DFT results

With HSE, we obtain for monoclinic AgZnInTe3 (No. 8) a calculated least direct gap of 1.02 eV. Calculations on monoclinic Cs2LuMg2ScSe6 (No. 14) with HSE yield a calculated band gap of 3.1 eV. With r²SCAN, we obtain for the (10-1) face of monoclinic Zr2O3Se (No. 4) an ionization potential of 6.0 eV. With r²SCAN, we obtain for the (011) face of triclinic KTl3Cr2V2Cl10F2 (No. 1) (remark: perhaps lowered by a distortion) a surface energy of 0.4 J/m2. Calculations on the (21-30) face of NiAs-type nickel bismuthide (non-spin-polarized) with r²SCAN yield a surface energy of 0.7 J/m2. Calculations on tetragonal Zr8Si7Te9 (No. 115) with r2SCAN+rVV10 yield a volume of 23 Å³/atom. With r²SCAN, we obtain for Mn4CoBi2 (I4/mcm) a mean surface energy of the equilibrium shape of 0.63 J/m², a share of the equilibrium shape on its main form of face of 70 %, a flatness of the equilibrium shape of 1, an elongation of the equilibrium shape of 1.56, a sphericity of the equilibrium shape of 0.83 and a formation energy of a 5 nm particle of 0.081 eV per atom. Calculations on monoclinic molybdenum(IV) telluride with r2SCAN+D4 yield a bulk modulus of 37 GPa. When it is measured, the bulk modulus is 24 GPa (1T' monoclinic, high-pressure XRD equation of state). With r²SCAN, we obtain for the (110) face of tetragonal Ag8PbMg16ZnGa6S32 (No. 111) (remark: may be polar) a surface energy of 0.6 J/m2. Calculations on tetragonal Hf3Pd5In (No. 129) with r²SCAN yield a calculated band gap of 0.0 eV. With r²SCAN, we obtain for orthorhombic SrPtO3 (No. 61) a density of 7.87 g/cm³, an energy above competing phases of 12 meV/atom and a cohesive energy of 4.91 eV/atom. Calculations on rock-salt strontium monotelluride with HSE yield a calculated least direct gap of 3.29 eV. As measured, SrTe (Fm-3m) has a smallest direct gap of 3.6 eV (optical spectroscopy).